DFT (PBE) gives Al incorporated on the Zn sublattice (site 2 of 2) in magnesium cadmium zinc sulfide (MgCd<sub>3</sub>Zn<sub>2</sub>S<sub>6</sub>) (P3m1) (1 out of 6) (remark: doubtful: the moment doesn't fit the electron count, so bands are partly filled on this k-mesh) a total magnetization of the cell of 0.551 μB and a max. atomic spin moment m<sub>s</sub> of 0.032 μB.

PBE+D4 predicts that a neutral Sb monovacancy (next to 4 Ga) in indium gallium aluminum antimonide (InGa<sub>3</sub>AlSb<sub>5</sub>) (Cm) (calculated in a cell of 30 atoms) has a calculated E<sub>LUMO</sub> − E<sub>HOMO</sub> of 0.000 eV.

DFT (r2SCAN) predicts that the (11-20) surface of In<sub>3</sub>Ga<sub>2</sub>P<sub>3</sub>As<sub>2</sub> (R3m) (slab thickness = 6.1 Å) has an electron affinity (EA) of 4.7 eV.

DFT (PBE) predicts that GaAlN2 (Pmn21) has a unit-cell parameter a of 3.172 Å, a b of 5.495 Å, a c-axis length of 5.136 Å, a mass density of 4.627 g/cm^3, an average nearest-neighbor distance ⟨d<sub>NN</sub>⟩ of 1.915 Å and an average distance between Ga and its 4 nearest neighbours of 1.965 Å.

PBE+D3(BJ) predicts that CdSnSiGeO7 (P1) (remark: doubtful: it includes the strain energy of another functional's geometry) has an excess enthalpy over a mechanical mixture of C2 CdSnGe<sub>2</sub>O<sub>7</sub> and C2 CdSnSi<sub>2</sub>O<sub>7</sub> of 2.341 meV/atom.

DFT (r2SCAN) predicts that hafnium tantalum niobium carbide (Hf<sub>2</sub>TaNbC<sub>4</sub>) (C2/m) has a ΔE<sub>f</sub> of -1.0 eV per atom.

DFT (PBEsol) gives the (10-10) surface of Zr<sub>2</sub>AlN MAX phase (slab thickness = 5.6 Å) an electronic DOS in a window of about ±0.2 eV centered on the Fermi energy of 0.754 states/eV per atom.

DFT (PBE) gives GeO2 (Pa-3) a unit-cell parameter a of 4.766 Å.

DFT (PBEsol) predicts that a slab model of the (001) surface of VNi<sub>2</sub> intermetallic (~8 Å thick) has a unit-cell parameter a of 2.497 Å, a b of 3.518 Å, an average nearest-neighbor distance ⟨d<sub>NN</sub>⟩ of 2.458 Å and a thickness d from the bottommost to the topmost atom of 6.154 Å.

AM05 gives Cd substituting for Al in YAlO3 (R-3c) (1 in 8) a total magnetization of the cell of 1 μB and a max. atomic spin moment m<sub>s</sub> of 0.102 μB.

PET-OMat-S+D3(BJ) (machine-learned potential) predicts that CsAlH4 (Pnma) has a ΔE<sub>f</sub> of -0.3 eV per atom. In experiments on CsAlH4 (phase not stated), the formation enthalpy is -164.8 kJ/mol (single crystal).

DFT (PBE) predicts that Sn incorporated on the As sublattice in tantalum arsenide (TaAs) (I4<sub>1</sub>md) (1 out of 18) has a ΔE<sub>sub</sub> of 2.2 eV.

hybrid DFT (HSE06) predicts that the (11-20) surface of SnCSi (P3m1) (slab thickness = 3.6 Å) has a VBM depth below vacuum of 5.6 eV.

PET-OMat-S (machine-learned potential) predicts that the (010) surface of Cd<sub>2</sub>ZnS<sub>2</sub>Se (Imm2) (slab thickness = 4.1 Å) has a surface energy γ of 0.3 J/m^2.

DFT (r2SCAN) gives tin germanide (SnGe<sub>3</sub>) (P3m1) an electronic DOS in a window of about ±0.4 eV centered on the Fermi energy of 0.073 states/eV per atom.

PET-OMat-S (machine-learned potential) predicts that sodium manganese nickel chloride (Na<sub>4</sub>MnNiCl<sub>8</sub>) (P2/m) has a G<sub>H</sub> of 12.28 GPa, an aggregate Young's modulus Y (VRH) of 32.03 GPa, a maximum phonon frequency at Γ (simulation cell) of 260.3 cm-1, an excess enthalpy over a mechanical mixture of Pbam Na<sub>2</sub>MnCl<sub>4</sub> and Pbam Na<sub>2</sub>NiCl<sub>4</sub> of 0.108 meV/atom, a Poisson's ratio (Voigt–Reuss–Hill average) of 0.304 and a longitudinal sound velocity v<sub>l</sub> (polycrystalline) of 4.109 km s⁻¹.

HSE06@PBE predicts that hafnium sulfide (HfS<sub>2</sub>) (I-42d) has a calculated largest spacing between adjacent energy levels near the Fermi level of 3.386 eV and a calculated E<sub>LUMO</sub> − E<sub>HOMO</sub> of 3.386 eV. In the lab, HfS2 (P-3m1) shows a band gap of 1.9 eV.

DFT (r2SCAN) predicts that the (100) surface of PtNi3 (C2/m) (8.5 Å film) has a magnetic moment per atom of 0.8 μB/atom.

WC gives the (111) surface of nickel silicide (NiSi<sub>2</sub>) (Fm-3m) (slab thickness = 9.4 Å) (remark: doubtful: it includes the strain energy of another functional's geometry) a surface energy γ of 1.2 J/m^2.

PBEsol+D3 gives a slab model of the (10-10) surface of zinc telluride (ZnTe) (~7 Å thick) a VBM depth below vacuum of 5.2 eV.

DFT (r2SCAN) gives a slab model of the (001) surface of Zr<sub>2</sub>Ag intermetallic (around 12 angstroms thick, outermost zirconium swapped out for titanium) a max. atomic spin moment m<sub>s</sub> of 1.425 μB.

DFT (PBEsol) predicts that the (100) surface of In<sub>3</sub>PAsSb (Imm2) (slab thickness = 10.9 Å) has a VBM depth below vacuum of 4.7 eV.

PET-OMat-S (machine-learned potential) gives P incorporated on the Se sublattice (next to 1 Sn and 2 Ti) in titanium tin selenide (TiSnSe<sub>4</sub>) (P2/m) (1 out of 16) (remark: doubtful: it includes the strain energy of another functional's geometry) a ΔE<sub>sub</sub> of 1.3 eV.

DFT (PBEsol) gives the (0001) surface of tantalum silicide (TaSi) (P6<sub>3</sub>/mmc) (slab thickness = 4.9 Å) (remark: doubtful) an electronic DOS in a window of about ±0.2 eV centered on the Fermi energy of 0.978 states/eV per atom.

hybrid DFT (HSE06) predicts that a neutral S antisite on the Se site (site 2 of 5) in Sn<sub>3</sub>SSe<sub>5</sub> (P3m1) (calculated in a cell of 36 atoms) has a calculated largest spacing between adjacent energy levels near the Fermi level of 1.226 eV and a calculated E<sub>LUMO</sub> − E<sub>HOMO</sub> of 1.226 eV. In the lab, undoped Sn3SSe5 (alloy, P-3m1) shows an optical gap of 1.41 eV (300 K, piezoreflectance).

B3LYP gives Sr substituting for Na (site 1 of 2) in Na3PaF8 (I4/mmm) (1 in 6) a calculated largest spacing between adjacent energy levels near the Fermi level of 5.781 eV, a total magnetization of the cell of 1 μB and a max. atomic spin moment m<sub>s</sub> of 0.533 μB.

DFT (PBEsol) predicts that a sheet of GeBiSbS4 (R3m) (2 layers) (remark: doubtful) has a VBM depth below vacuum of 5.6 eV.

DFT (LDA) gives the (110) surface of zincblende SiGe (F-43m) (9.9 Å layer with hydrogen surface passivation) a calculated E<sub>g</sub>^dir of 1.120 eV.

PBE+D3(BJ) predicts that neutral Li in an interstitial position in magnesium zinc oxide (MgZn<sub>3</sub>O<sub>4</sub>) (Pm) (32-atom supercell, elemental reference states) (remark: doubtful: it includes the strain energy of another functional's geometry) has an E<sub>form</sub> of 0.0 eV.

SevenNet-l3i5 (machine-learned potential) gives Ni<sub>2</sub>GeSi (P2<sub>1</sub>/m) a G<sub>H</sub> of 45.65 GPa, an aggregate Young's modulus Y (VRH) of 125.2 GPa and a Poisson's ratio (Voigt–Reuss–Hill average) of 0.372.

DFT (PBEsol) predicts that the (100) surface of SnGeSiN4 (P21/m) (14.2 Å film) has an average nearest-neighbor distance ⟨d<sub>NN</sub>⟩ of 1.802 Å, a separation of the film's two opposite outermost atomic planes of 12.10 Å and a minimum distance between any two atoms of 1.684 Å.

r2SCAN+rVV10 predicts that the (010) surface of HfSnO4 (Cmmm) (13.8 Å film) has an electron affinity (EA) of 5.2 eV.